{"formula": "(1 0 1) Nb4 Sn3 surface", "sg": "I4/mmm, no. 139", "case": "thickness t = 3.5 Å", "xc": "HISS", "work function [eV]": 3.7}
{"formula": "(11-20) Al4 Co2 Rh1 surface", "sg": "R-3m, no. 166", "case": "thickness t = 10.2 Å", "xc": "HSE12", "work function [eV]": 4.7}
{"formula": "Nb4Au", "sg": "C2/m", "case": "(100) surface, 13.4 Å film", "xc": "r²SCAN", "work function [eV]": 3.5}
{"formula": "(1 0 0) Cr3 Rh4 surface", "sg": "I4/mmm, no. 139", "case": "thickness t = 5.3 Å", "xc": "r²SCAN", "remark": "doubtful: the cells may differ in a second way, such as a distortion that only some of them made, so their differences needn't come from the stated change", "work function [eV]": 4.7}
{"formula": "La1 Mg3", "case": "(0001)-oriented film, thickness ≈ 8 Å, Ca substituted for the outermost La", "xc": "HSE", "work function [eV]": 3.3}
{"formula": "SrPdSb", "case": "(11-20) film, about 9 Å thick (on the ordered crystal's own axes), with P for the outermost Sb", "xc": "MS-PBEl", "work function [eV]": 3.2}
{"formula": "(1 1 0) Co1 Fe1 Ni3 surface", "sg": "I4mm, no. 107", "case": "thickness t = 3.5 Å", "xc": "HSE", "remark": "doubtful: the cells may be in different spin or electronic states, so their differences needn't come from the stated change", "work function [eV]": 4.4}
{"formula": "(10-10) Au4 Cu1 Mg2 Sn1 surface", "sg": "R-3m, no. 166", "case": "thickness t = 5.3 Å", "xc": "r²SCAN+SOC", "work function [eV]": 4.6}
{"formula": "(10-10) Co1 Cu1 Sn2 surface", "sg": "P-3m1, no. 164", "case": "thickness t = 3.4 Å", "xc": "GGA-PBEsol", "work function [eV]": 4.5}
{"formula": "(1 0 0) Co1 Ge2 Y1 surface", "sg": "Cmcm, no. 63", "case": "thickness t = 4.1 Å", "xc": "HSE", "work function [eV]": 3.6}
{"formula": "(1 0 0) Ga3 Rh1 Sr1 surface", "sg": "I4mm, no. 107", "case": "thickness t = 6.5 Å", "xc": "GGA-PBEsol", "work function [eV]": 3.7}
{"formula": "(0 1 0) Co1 Cu3 surface", "sg": "C2/m, no. 12", "case": "thickness t = 6.1 Å", "xc": "HSE", "work function [eV]": 4.2}
{"formula": "(1 1 0) Ba1 Sr3 Zn2 surface", "sg": "P4mm, no. 99", "case": "thickness t = 11.1 Å", "xc": "vdW-DF", "work function [eV]": 1.1}
{"formula": "Nb1 Pt2", "case": "(110)-oriented film, thickness ≈ 10 Å, Ta substituted for the outermost Nb", "xc": "LDA", "work function [eV]": 4.9}
{"formula": "(0 0 1) Sc3 Te4 surface", "sg": "C2/m, no. 12", "case": "thickness t = 18.8 Å", "xc": "EV93", "work function [eV]": 4.2}
{"formula": "(1 1 1) Cu2 P1 surface", "sg": "Fm-3m, no. 225", "case": "thickness t = 12.5 Å", "xc": "HSE", "work function [eV]": 4.9}
{"formula": "La1 Mg1 Y1", "case": "(100)-oriented film, thickness ≈ 8 Å, Cd substituted for the outermost Mg", "xc": "GGA-PBEsol", "work function [eV]": 3.2}
{"formula": "Ni4 Sn2 Sr1", "case": "(101)-oriented film, slab thickness of about 8 Å", "xc": "r²SCAN", "work function [eV]": 3.6}
{"formula": "(1 1 0) La1 Mg1 Si2 surface", "sg": "I41/amd, no. 141", "case": "thickness t = 4.5 Å", "xc": "vdW-DF", "work function [eV]": 3.1}
{"formula": "(1 1 0) Heusler ZrNi2Ga surface", "case": "thickness t = 8.5 Å", "xc": "r²SCAN+SOC", "work function [eV]": 3.8}
{"formula": "(1 0 1) Nb5 S4 surface", "sg": "I4/m, no. 87", "case": "thickness t = 9.3 Å", "xc": "AM05", "work function [eV]": 3.3}
{"formula": "(1 0 0) Cu4 Ni4 Pt1 surface", "sg": "I4/mmm, no. 139", "case": "thickness t = 11.4 Å", "xc": "HSE", "remark": "doubtful: a missing or small moment may come from starting with too little spin, or none", "work function [eV]": 4.3}
{"formula": "(0 1 0) Ge4 Hf1 Sc1 surface", "sg": "Amm2, no. 38", "case": "thickness t = 11.4 Å", "xc": "HSE", "work function [eV]": 4.4}
{"formula": "(11-20) Al2 Ga3 Y1 surface", "sg": "P-3m1, no. 164", "case": "thickness t = 6.8 Å", "xc": "vdW-DF-C09", "work function [eV]": 3.8}
{"formula": "(1 1 1) Mo1 Nb1 surface", "sg": "Fd-3m, no. 227", "case": "thickness t = 11.1 Å", "xc": "HSE", "work function [eV]": 3.9}
{"formula": "(1 0 1) Mo1 Ru2 Ti3 surface", "sg": "P4/mmm, no. 123", "case": "thickness t = 11.6 Å", "xc": "HSE", "work function [eV]": 3.7}
{"formula": "Nb8Au", "sg": "I4/mmm", "case": "(101) surface, 9.5 Å film", "xc": "HSE", "work function [eV]": 3.6}
{"formula": "Si1 Y3", "case": "(010)-oriented film, thickness ≈ 14 Å, La substituted for the outermost Y", "xc": "GGA-PBEsol", "work function [eV]": 2.6}
{"formula": "Hf1 Pt2", "case": "(101)-oriented film, ~13 Å slab cut parallel to {301} of the tetragonal parent structure, with Pd occupying the outermost Pt sites", "xc": "HISS+SOC", "work function [eV]": 4.3}
{"formula": "(11-20) Au1 Ba4 Rh2 Zn1 surface", "sg": "P-6m2, no. 187", "case": "thickness t = 9.0 Å", "xc": "r²SCAN", "work function [eV]": 2.5}
{"formula": "(0001) Co surface", "sg": "P6/mmm, no. 191", "case": "thickness t = 3.2 Å", "xc": "HISS", "remark": "doubtful: the cells may be in different spin or electronic states, so their differences needn't come from the stated change", "work function [eV]": 4.1, "expt.": "Co (hcp, P63/mmc): work function 5.1 eV ((0001) face, 300 K, photoemission)"}
{"formula": "(1 1 1) L12 MnPd3 surface", "sg": "Pm-3m, no. 221", "case": "thickness t = 11.1 Å", "xc": "MVS", "work function [eV]": 4.6}